As measured, Au3In (Pmmn) has a volume of 17.98 Å³/atom (diffraction). With DFT (PBEsol), we obtain for Au3In (space group Pmmn, no. 59) an average volume per atom of 17.9 Å^3/atom.
Calculations on TiNiSi2 (space group Pmn21, no. 31) (under biaxial strain of +1.6% in the (001) plane) with CHGNet 0.3.0 (machine-learned potential) yield an average volume per atom of 13.3 Å^3/atom.
As measured, Pt (Fm-3m) has a volume of 15.08 Å³/atom (diffraction). Calculations on fcc platinum with GFN1-xTB (tight binding) yield an average volume per atom of 17.3 Å^3/atom.
Calculations on Cu7Al (space group R-3m, no. 166) with PET-MAD-S 1.6 (machine-learned potential) yield an average volume per atom of 11.9 Å^3/atom.
With PBE+D3(BJ), we obtain for MgSnO2 (space group P4mm, no. 99) (external pressure of 4 GPa) an average volume per atom of 15.1 Å^3/atom.
Calculations on GeSiO4 (space group P321, no. 150) with SevenNet-l3i5 (machine-learned potential) yield an average volume per atom of 17.2 Å^3/atom.
With GFN1-xTB (tight binding), we obtain for SnSiGe2 (space group Pmm2, no. 25) (under biaxial strain of -1% in the (010) plane) an average volume per atom of 25.4 Å^3/atom.
Calculations on Sr2N (space group R-3m) with DFT-LDA yield an average volume per atom of 26.8 Å^3/atom.
Calculations on PdCo2NiO4 (space group P2/m, no. 10) (under biaxial strain of -1.5% in the (100) plane) with CHGNet 0.3.0 (machine-learned potential) yield an average volume per atom of 10.4 Å^3/atom.
With PET-MAD-S 1.6 (machine-learned potential), we obtain for Y2PF3 (space group Cmmm, no. 65) (external pressure of 4 GPa) an average volume per atom of 22.6 Å^3/atom.
With rVV10, we obtain for NbSi3C2Ge2 (space group P3m1, no. 156) an average volume per atom of 15.7 Å^3/atom.
Measurements on unstrained InSb (F-43m) find a volume of 34.12 Å³/atom (diffraction). With DFT (PBEsol), we obtain for indium antimonide-IV (space group Cmcm, no. 63) (under uniaxial strain of -0.8% in the [001] direction) an average volume per atom of 26.9 Å^3/atom.
When LiBiO2 (Ibam) is measured, the volume is 14.51 Å³/atom (diffraction). With PBE+D3(BJ), we obtain for LiBiO2 (space group P4mm, no. 99) an average volume per atom of 13.8 Å^3/atom.
Experiment gives HgO (Imm2) a volume of 16.13 Å³/atom (diffraction). With revPBE, we obtain for HgO (space group R3m) an average volume per atom of 18.7 Å^3/atom.
With rigid-ion Morse (force field), we obtain for ZrTi3O8 (space group C222, no. 21) (under uniaxial strain of -1.5% in the [001] direction) an average volume per atom of 12.1 Å^3/atom.
Experiment gives CaSnO3 (Pm-3m) a volume of 12.28 Å³/atom (diffraction). Calculations on cubic perovskite calcium stannate with DFT (PBEsol) yield an average volume per atom of 13.5 Å^3/atom.
In experiments on CaMg2Bi2 (P-3m1), the volume is 29.76 Å³/atom (diffraction). With PET-OMAD-S (machine-learned potential), we obtain for CaMg2Bi2 (space group P-3m1) an average volume per atom of 29.4 Å^3/atom.
With PET-OMat-S (machine-learned potential), we obtain for WMo3N2 (space group Imm2, no. 44) (under biaxial strain of +1.5% in the (001) plane) an average volume per atom of 12.4 Å^3/atom.
Measurements on WO3 (P21/c) find a volume of 13.24 Å³/atom (diffraction). With DFT-LDA, we obtain for WO3 (space group Pbca) an average volume per atom of 13.0 Å^3/atom.
With DFT (PBE), we obtain for ZrMg (space group Pm-3m, no. 221) an average volume per atom of 21.8 Å^3/atom.
With PET-OMAD-S (machine-learned potential), we obtain for Al3As2Sb (space group I-4m2, no. 119) (under biaxial strain of -1% in the (001) plane) an average volume per atom of 24.6 Å^3/atom.
Calculations on NaLiNb2O6 (space group R3, no. 146) with MACE-MPA-0 (machine-learned potential) yield an average volume per atom of 12.0 Å^3/atom.
Calculations on AlGaHfMoO8 (space group Cm, no. 8) with vdW-DF-C09 yield an average volume per atom of 12.4 Å^3/atom.
Calculations on InGa2Sb3 (space group Imm2, no. 44) (under biaxial strain of +2% in the (001) plane) with DFT (PBEsol) yield an average volume per atom of 31.1 Å^3/atom.